crystal, space group, system, experiment, functional, remark, calculated band gap Eg [eV]
yttrium tantalate, "P4̄m2, no. 115", -, "YTaO4 (P2/c): optical gap 5.1 eV (at an unstated temperature, from absorption and luminescence, on a powder)", HSE06, -, 3.99
Na₂S₄SiSr, "I4̄2m, no. 121", -, "Na2S4SiSr (R3c): band gap 3.87 eV (powder, 295 K, diffuse reflectance)", HSE06@PBE, -, 4.09
Sr2CuCl4I2, I4/mmm, -, -, LDA, doubtful: it relaxed to a cell whose proportions differ from the given one's by over 8%, 0.00
Al₂GaP₃, "P3m1, no. 156", in the GaAl₂As₃ lattice, -, GW (G0W0 from PBE), -, 2.23
A15 niobium-germanium, -, under biaxial strain of +1% in the (110) plane, "unstrained Nb3Ge (Pm-3n): band gap 0 eV (a metal, no gap)", LDA, -, 0.00
C₂GeSi, "P3m1, no. 156", under biaxial strain of +2.4% in the (112̄0) plane, -, HSE06, -, 2.91
vanadium pentoxide, "Pmmn, no. 59", in the Ta₂O₅ lattice, unstrained V2O5 (Pmmn): band gap 2.23 eV, HSE06+D3(BJ), -, 2.26
O₄SiSn, "Cmmm, no. 65", under biaxial strain of +0.75% in the (001) plane, -, PBEsol+D3(BJ), -, 1.64